1. O6Sc2SrZr [No. 123]: SevenNet-0+D3(BJ) (machine-learned potential) (remark: without LO-TO splitting) top zone-centre optical mode 816 cm⁻¹
2. CoNiPd2 [No. 10]: PET-OMat-S (machine-learned potential) (remark: without LO-TO splitting) top zone-centre optical mode 259 cm⁻¹
3. HfV3O8 [Immm]: SevenNet-l3i5 (machine-learned potential) (remark: without LO-TO splitting) top zone-centre optical mode 802 cm⁻¹
4. CdTe2Zn [No. 156]: bond-order (force field) (remark: without LO-TO splitting) top zone-centre optical mode 225 cm⁻¹
5. NiAs-type titanium arsenide [No. 194], under biaxial strain of +1.6% in the (0001) plane: PBE (remark: without LO-TO splitting) top zone-centre optical mode 262 cm⁻¹
6. CaCu5-type Cu5Sr: PBEsol (remark: without LO-TO splitting) top zone-centre optical mode 256 cm⁻¹
7. B4Co3LaO12 [No. 155]: SevenNet-0 (machine-learned potential) (remark: without LO-TO splitting) top zone-centre optical mode 1122 cm⁻¹
8. Al3As4In [No. 115]: PET-OMAD-S (machine-learned potential) (remark: without LO-TO splitting) top zone-centre optical mode 370 cm⁻¹
9. Ba4Cr2MoO12W [No. 139]: MACE-MPA-0 (machine-learned potential) (remark: not the ground state; without LO-TO splitting) top zone-centre optical mode 810 cm⁻¹
10. magnesium cyanamide [No. 166]: optB88-vdW (remark: without LO-TO splitting) top zone-centre optical mode 2080 cm⁻¹
11. Al2N5Sc2Y [No. 160]: MACE-MPA-0 (machine-learned potential) (remark: without LO-TO splitting) top zone-centre optical mode 692 cm⁻¹
12. BiInS2Te [Imm2]: PET-OMat-S (machine-learned potential) (remark: without LO-TO splitting) top zone-centre optical mode 299 cm⁻¹
13. BrCs2I5Si [No. 107]: PBE (remark: without LO-TO splitting) top zone-centre optical mode 302 cm⁻¹
14. S6ScTi2Tl [No. 25]: PBE (remark: without LO-TO splitting) top zone-centre optical mode 423 cm⁻¹
15. beta-silicon nitride, +2% axial strain in the [0001] direction: PBEsol (remark: without LO-TO splitting) top zone-centre optical mode 1023 cm⁻¹ [experimental value: unstrained Si3N4 (P63/m): highest zone-centre phonon = 1047 cm⁻¹ (Raman)]
16. MoS2Se2W, two-dimensional structure, both in-plane lattice constants changed by +2.25%: Stillinger-Weber (force field) (remark: without LO-TO splitting) top zone-centre optical mode 466 cm⁻¹
17. titanium monosilicide [No. 65]: PBEsol (remark: without LO-TO splitting) top zone-centre optical mode 365 cm⁻¹
18. HfMoN [Pm]: PET-OMat-S (machine-learned potential) (remark: without LO-TO splitting) top zone-centre optical mode 600 cm⁻¹
19. δ′-niobium nitride, under biaxial strain of +2% in the (0001) plane: r²SCAN (remark: without LO-TO splitting) top zone-centre optical mode 645 cm⁻¹
20. chalcopyrite lithium indium telluride, under biaxial strain of +1.5% in the (001) plane: SevenNet-l3i5 (machine-learned potential) (remark: without LO-TO splitting) top zone-centre optical mode 295 cm⁻¹
21. L10 FePt [No. 123]: PBE (remark: without LO-TO splitting) top zone-centre optical mode 226 cm⁻¹
22. zirconium diselenide [No. 225]: PBEsol (remark: without LO-TO splitting) top zone-centre optical mode 155 cm⁻¹
23. CaMg2Bi2 [P-3m1], -3% uniaxial strain along [11-20]: PBEsol (remark: without LO-TO splitting) top zone-centre optical mode 232 cm⁻¹
24. NaCl-type cesium iodide, under biaxial strain of +3% in the (001) plane: PBE+D3(BJ) (remark: without LO-TO splitting) top zone-centre optical mode 69 cm⁻¹ [experimental value: unstrained CsI (Pm-3m): highest zone-centre phonon = 63.7 cm⁻¹ (give or take 1.7)]